We ran PET-OMat-S+D3(BJ) (machine-learned potential) on Al$_{3}$BN$_{4}$ (space group Cmc2$_{1}$) and found that its V/N is 9.1 A^3/atom.
We ran DFT-PBEsol on Y$_{3}$AlO$_{6}$ (space group Cm) and found that its V/N is 13.9 A^3/atom.
We ran WC on GaAlO$_{3}$ (space group R32) and found that its V/N is 9.3 A^3/atom.
We ran PET-MAD-S 1.6 (machine-learned potential) on PtTa$_{4}$C$_{4}$Sn (space group P3m1) (under 1.5 GPa) and found that its V/N is 15.7 A^3/atom.
When V$_{2}$NbMoO$_{8}$ (space group Cmmm) (under uniaxial strain of -0.8% in the [001] direction) is calculated with DFT-PBEsol, the V/N is 10.5 A^3/atom.
When ZnAl (space group Fd-3m) is calculated with rSCAN, the V/N is 15.9 A^3/atom.
When ordered W$_{0.5}$Mo$_{0.5}$S$_{2}$ (space group P-6m2) is calculated with GFN1-xTB (tight binding) (remark: doubtful: it relaxed to a cell whose proportions differ from the given one's by over 8%), the V/N is 17.3 A^3/atom.
We ran PET-MAD-S 1.6 (machine-learned potential) on tetragonal zirconium(II) hydride (under 12 GPa) and found that its V/N is 8.4 A^3/atom. Measurements on ZrH2 (I4/mmm) at ambient pressure find a volume of 9.13 Å³/atom (diffraction).
When ZrVN2 (space group R-3m) is calculated with DFT-PBEsol, the V/N is 10.1 A^3/atom.
When Sc$_{5}$In$_{2}$N$_{7}$ (space group R-3m) ((0001) biaxial strain, ε = +2.25%) is calculated with DFT-PBE, the V/N is 12.4 A^3/atom.
We ran MACE-MPA-0 (machine-learned potential) on LaTiGe (space group P4/nmm) and found that its V/N is 23.0 A^3/atom.
We ran AM05 on TlI (space group Fm-3m) and found that its V/N is 42.1 A^3/atom. When TlI (Pm-3m) is measured, the volume is 36.99 Å³/atom (diffraction).